Crystal & Symmetry & Theory & V/N [Å³ per atom] & experimental value \\
\hline
Sc2PdAl3 & R-3m & DFT (r2SCAN) & 17.4 & - \\
Ga6 Y1 Zr1 & P4/mmm & DFT (r2SCAN) & 18.1 & - \\
Ni2 Pt1 Ta1 & Cmcm & DFT (r2SCAN) & 13.2 & - \\
Cs3 F10 O1 Te2 & I4/mmm & DFT (r2SCAN) & 22.3 & - \\
As1 Ba5 Bi2 O1 & Cmc21 & r2SCAN+rVV10 & 39.5 & - \\
C15H18Cl2S2 & C2/c & r2SCAN+rVV10 & 9.9 & - \\
Ba2Au4Ga3Sb & P-4m2 & DFT (r2SCAN) & 23.9 & - \\
Bi2 La4 Te1 & I-42d & r2SCAN+rVV10 & 33.1 & - \\
Pt5 Si2 Y1 & Immm & DFT (r2SCAN) & 16.5 & - \\
SrYCuTe3 & P21/m & r2SCAN+rVV10 & 30.5 & - \\
Y3 Zn11 & Immm & DFT (r2SCAN) & 17.4 & - \\
Ba3 Ni2 P4 & C2/m & DFT (r2SCAN) & 23.9 & - \\
Ag2 Bi1 Ge1 Se4 & Pmn21 & r2SCAN+rVV10 & 25.4 & - \\
F7 Pu1 Zr1 & P21 & DFT (r2SCAN) & 16.9 & - \\
Sr6 Te5 & C2/m & r2SCAN+rVV10 & 39.5 & - \\
ordered Hg0.5Cd0.5Te & Pnma & r2SCAN+rVV10 & 40.0 & - \\
Cd1 Na2 Pb1 & F-43m & DFT (r2SCAN) & 25.0 & volume = 25.22 Å³/atom (diffraction) \\
HfRhIrAl & F-43m & DFT (r2SCAN) & 15.5 & - \\
Ag5 Au1 Ba8 & I-4 & DFT (r2SCAN) & 39.0 & - \\
I6 Li2 Pa1 & P-31c & r2SCAN+rVV10 & 36.5 & - \\
In2 Pd3 Pt3 & Pmmm & DFT (r2SCAN) & 16.1 & - \\
W2BeB & Amm2 & DFT (r2SCAN) & 10.8 & - \\
Hf2 Mo1 Ni1 & Fm-3m & DFT (r2SCAN) & 16.9 & - \\
CoIr2Pt & P4mm & DFT (r2SCAN) & 13.8 & - \\
C3 Ca3 S1 & Cm & DFT (r2SCAN) & 18.6 & - \\
Ba1 Bi1 Sn1 & Cmcm & r2SCAN+rVV10 & 35.2 & - \\
Ag3 Fe1 O4 & I-42m & r2SCAN+U & 14.7 & - \\
Ba2CoInO5 & P21 & r2SCAN+U & 15.8 & - \\
Ba3 P1 Sb1 & P21/c & r2SCAN+rVV10 & 39.5 & - \\
Ga1 Rh5 Y5 & Cmcm & DFT (r2SCAN) & 20.8 & - \\
trigallium heptachloride (Ga3Cl7) & Pna21 & r2SCAN+rVV10 & 26.4 & volume = 27.80 Å³/atom (diffraction) \\
Ge1 Rh3 Zr4 & Pm & DFT (r2SCAN) & 18.5 & - \\